Computed values

When In3Ga2AlP6 (C222) is calculated with HSE06+D3(BJ)-ATM, the calculated direct gap Eg,dir is 2.075 eV.
When a two-dimensional crystal of GeBi2Te4 (biaxial in-plane strain ε = +3%) is calculated with HSE06@PBE, the calculated direct gap Eg,dir is 0.790 eV.
When AgBiOCl2 (Cmcm) is calculated with HSE06@PBE, the calculated direct gap Eg,dir is 2.644 eV.
When MgZn2O3 (Cmc21) (-1.6% uniaxial strain along [010]) is calculated with GGA-PBEsol, the calculated direct gap Eg,dir is 1.260 eV. Experiment gives MgZn2O3 (alloy, P63mc) a band gap of 3.99 eV (film, optical transmission).